Mg$_{2}$AuAg in Fm-3m, No. 225, Ca$_{\mathrm{Mg}}$, 1 in 16; MS0; near-Fermi-level density of states (DOS, window half-width ≈ 0.4 eV): 0.279 states/eV per atom
pyrite-type cadmium peroxide; HSE06; calculated largest energy gap near the Fermi level: 3.162 eV; calculated ε(lowest unoccupied) − ε(highest occupied): 3.162 eV
SrAuCuGe2 in I-4m2, (100) surface, 8.7 Å film; r2SCAN+SOC; workfunction: 4.0 eV
Sr$_{2}$FeTaO$_{6}$ in Fm-3m, No. 225, neutral Va$_{\mathrm{O}}$, 30-atom cell; HSE06 (remark: not the ground state); calculated largest energy gap near the Fermi level: 0.533 eV; total spin magnetic moment of the cell: 13 μ_B [observed: Sr2FeTaO6 (alloy, Pnma): band gap = 2.08 eV (nanostructure, diffuse reflectance)]
TiNbCo$_{5}$Al in P4/mmm, No. 123, neutral Nb$_{\mathrm{Ti}}$, 32-atom cell; r2SCAN; mean outward displacement of first-shell atoms from the defect site: 0.018 angstrom; maximum displacement of a host atom from its unrelaxed position: 0.024 angstrom
MnFe$_{2}$Ni in P-6m2, No. 187; r2SCAN; near-Fermi-level density of states (DOS, window half-width ≈ 0.2 eV): 1.077 states/eV per atom; average Fermi velocity: 2.509 10⁵ m/s; spin polarization ratio near the Fermi energy: -71.72 %; largest local magnetic moment (spin contribution): 3.541 μ_B
Sr$_{2}$AlGeP in P2$_{1}$/m, No. 11, (010) surface plane, 4.2 Å film; HSE06; electron affinity: 1.8 eV
Hf$_{2}$PtS$_{5}$Se in P3m1, No. 156; r2SCAN+D3(BJ); cell length a: 3.610 angstrom; length of lattice vector c: 17.07 angstrom
MoPtNi2 in I4/mmm, neutral Pt vacancy, 32-atom cell; r2SCAN; mean outward displacement of first-shell atoms from the defect site: -0.087 angstrom; maximum displacement of a host atom from its unrelaxed position: 0.099 angstrom
In7Te10 in R32, Pb substituting for In (site 1 of 3), 1 in 14; HSE06 (remark: doubtful); calculated largest energy gap near the Fermi level: 0.585 eV
lutetium pyrogermanate (Lu$_{2}$Ge$_{2}$O$_{7}$) in C2/m, No. 12; DD-RSH-CAM; calculated band gap E$_{g}$: 7.5 eV
RuPtAl$_{4}$ in R-3m, No. 166, neutral Ru$_{\mathrm{Al}}$ (4-fold site), 24-atom cell; PBEsol; near-Fermi-level density of states (DOS, window half-width ≈ 0.4 eV): 0.530 states/eV per atom